{"compound": "monoclinic Cu2 Se3 Si1", "space_group": "Cc", "system": "+1.5% biaxial strain in the (100) plane", "method": "HSE06", "calculated bandgap [eV]": 1.32}
{"compound": "hexagonal ordered W0.4Mo0.6N", "space_group": "P-6m2", "method": "r2SCAN", "lattice parameter a [Å]": 2.859, "cell parameter along the c axis [Å]": 14.40, "crystallographic density Dx [g cm⁻³]": 11.82, "mean distance to the closest neighbouring atom [Å]": 2.168}
{"compound": "cubic F1 Mg6 N1 Si2", "space_group": "Fm-3m", "system": "+1.6% biaxial strain in the (111) plane", "method": "B3LYP", "cell volume per atom [Å3/atom]": 16.0}
{"compound": "MnNi3Pt", "space_group": "I4mm", "method": "MACE-MPA-0 (machine-learned potential)", "remark": "not the ground state; without LO-TO splitting", "top zone-centre optical mode [cm-1]": 221}
{"compound": "rhombohedral P4 Te3", "space_group": "R-3m", "method": "PBEsol", "remark": "doubtful: it relaxed to a cell whose proportions differ from the given one's by over 8%", "min. optical phonon freq. at Γ (imag. as negative) [cm-1]": 64.74}
{"compound": "tetragonal Co1 Cr1 Pt2", "space_group": "P4/mmm", "method": "PBEsol", "remark": "doubtful", "lattice parameter a [Å]": 3.789, "cell parameter along the c axis [Å]": 3.681, "crystallographic density Dx [g cm⁻³]": 15.74, "mean distance to the closest neighbouring atom [Å]": 2.641, "minimum first-shell coordination distance d_min of Pt [Å]": 2.641, "d_max from Pt to its first coordination shell [Å]": 2.679, "measured": "a = 3.819, c = 3.746 Å (diffraction)"}
{"compound": "tetragonal Fe5 Pt3", "space_group": "I-4m2", "system": "at 6 GPa", "method": "PBEsol", "net magnetization [μB per atom]": 1.76}
{"compound": "CaYPd2Sn2", "space_group": "P-3m1", "method": "r2SCAN+D3(BJ)", "cell volume per atom [Å3/atom]": 22.1}
{"compound": "tetragonal Ag2 Al1 Ti1", "space_group": "P4/mmm", "method": "PET-OMat-S (machine-learned potential)", "remark": "without LO-TO splitting", "top zone-centre optical mode [cm-1]": 223}
{"compound": "orthorhombic Cd2 Ge1 P4 Sn1", "space_group": "Aem2", "method": "PET-OMat-S+D3(BJ) (machine-learned potential)", "isotropic aggregate VS [km/s]": 2.568, "Debye characteristic temperature from elastic data [K]": 296.6}
{"compound": "tetragonal Mn1 Ru1 V4", "space_group": "P4/mmm", "system": "+3% shear strain between [100] and [001]", "method": "BLYP", "electronic density of states near the Fermi level (within about 0.2 eV) [states/eV per atom]": 0.669}
{"compound": "Cu2HgTiS4", "space_group": "I-42m", "method": "rev-vdW-DF2", "calculated bandgap [eV]": 0.31}
{"compound": "tetragonal Cu1 Ir1 Ti2 Zr2", "space_group": "P4/mmm", "method": "PBEsol", "electronic density of states near the Fermi level (within about 0.2 eV) [states/eV per atom]": 0.587}
{"compound": "CoAgAl2", "space_group": "Fm-3m", "system": "at 2.5 GPa", "method": "r2SCAN", "lattice parameter a [Å]": 5.979, "crystallographic density Dx [g cm⁻³]": 6.861, "mean distance to the closest neighbouring atom [Å]": 2.589, "minimum first-shell coordination distance d_min of Al [Å]": 2.589, "d_max from Al to its first coordination shell [Å]": 2.589, "volume change [%]": -1.595}
{"compound": "monoclinic Se", "space_group": "C2/c", "method": "PBEsol+D3", "electron effective mass [m_e]": 0.25}
{"compound": "monoclinic Ga1 Pt4 Y4", "space_group": "C2/m", "method": "LDA", "calculated bandgap [eV]": 0.00}
{"compound": "tetragonal Cu2 Fe1 Ga3", "space_group": "P4/mmm", "method": "PBEsol", "cell volume per atom [Å3/atom]": 12.6}
{"compound": "orthorhombic B4 Co1 Fe4 Pt3", "space_group": "Amm2", "method": "r2SCAN", "crystallographic density Dx [g cm⁻³]": 12.06, "mean distance to the closest neighbouring atom [Å]": 2.144, "lattice parameter a [Å]": 7.618, "cell length b [Å]": 4.432, "cell parameter along the c axis [Å]": 7.430, "⟨d⟩ from the Pt site to its 15 NNs [Å]": 2.623}
{"compound": "rhombohedral La2 Mg1 O6 Ti1", "space_group": "R-3", "method": "SevenNet-l3i5 (machine-learned potential)", "cell volume per atom [Å3/atom]": 12.4, "measured": "La2 Mg1 O6 Ti1 (P21/c): volume 12.10 Å³/atom (diffraction)"}
{"compound": "face-centered cubic Ar", "method": "HSE06+D3", "electron effective mass [m_e]": 0.60, "measured": "electron mass 0.5 m_e (solid, from Wannier series of Xe impurity, impurity exciton spectra)"}
{"compound": "orthorhombic Nb5 Pd1 Ta1 Ti1", "space_group": "Immm", "method": "HSE06", "calculated bandgap [eV]": 0.00}
{"compound": "Ti2VRuN4", "space_group": "P-6m2", "method": "r2SCAN+D3(BJ)-ATM", "electronic density of states near the Fermi level (within about 0.2 eV) [states/eV per atom]": 0.307}
{"compound": "triclinic C7H5Br2NO2", "space_group": "P-1", "system": "-3% uniaxial strain along [001], other dimensions held", "method": "optB88-vdW", "remark": "doubtful", "electron effective mass [m_e]": 5.55}
{"compound": "hexagonal Co1 O2 Rb1", "space_group": "P63/mmc", "method": "mBEEF", "remark": "doubtful", "electron effective mass [m_e]": 1.60}